First-principles data

* YSc2AlN4 (space group P2/m), Zr substituting for Y, 1 in 4: MACE-MPA-0 (machine-learned potential) ΔE_sub -0.86 eV
* GeSiC2 (space group P-6m2, no. 187), Bi(Ge), 1 in every 9 substituted: PBEsol+D3(BJ) (remark: doubtful: it includes the strain energy of another functional's geometry) ΔE_sub 3.47 eV
* In2NAs(11-20) (space group P3m1, no. 156), 7.7 Å thick film: PBE+D4 (remark: doubtful: it includes the strain energy of another functional's geometry) surface energy per unit area 0.43 J m⁻²
* δ-GaSe (space group P63mc), sheet, 3 layers: r2SCAN+rVV10 calculated electronic band gap 1.82 eV [measured: GaSe (P63mc): band gap = 3.5 eV (film, 1 layer, 77 K, scanning tunnelling spectroscopy)]
* Li2ClF (space group P4/mmm, no. 123): r2SCAN+D3(BJ)-ATM frequency of the highest optical mode at Γ in the computed cell 528.6 cm-1
* hexagonal close-packed zirconium(0001), 7.8 Å thick film: PBE work function 4.21 eV [measured: Zr (P63/mmc): work function = 4.09 eV]
* AgBiOCl2 (space group Cmcm): r2SCAN+rVV10 (remark: doubtful: differences from other cells or methods may come from unequal k-meshes, smearings or other settings) directionally averaged hole effective mass (harmonic mean) 2.071 mₑ
* Zr3CN2 (space group P-3m1): PET-MAD-S 1.6 (machine-learned potential) (remark: without LO-TO splitting) highest phonon wavenumber at q = 0 (without LO–TO splitting) 537 cm-1
* germanium telluride (GeTe), (11-20) slab, thickness ≈ 13 Å, Sn substituted for the outermost Ge: PBE valence band maximum below the vacuum level 4.10 eV
* Ti2CSn MAX phase, B(C), 12.5% B-doped, at a (0001) biaxial strain of +1.6% (ordered structure's axes): PBEsol cell parameter a 3.190 Å, lattice constant c 13.56 Å, average bond length at the dopant site (6 nearest neighbors) 2.186 Å, relative variation of the volume per atom 0.326 %
* LiNbO3-type lithium tantalate(11-20), 5.1 Å thick film: PBE valence band maximum below the vacuum level 6.23 eV
* molybdenum (Mo), (110) slab, thickness ≈ 9 Å, Ag substituted for the outermost Mo: LDA work function 4.94 eV